* CrCuO2 [R-3m, No. 166]: LAK calculated smallest valence-to-conduction band separation at the same k-point 2.28 eV [experimental value: smallest direct gap 3.24 eV (powder, 295 K, diffuse reflectance)]
* chalcopyrite GaCuS2 [I-42d, No. 122]: HSE06 hybrid DFT (remark: the highest polar mode's) TO phonon wavenumber at the Brillouin zone centre 364 1/cm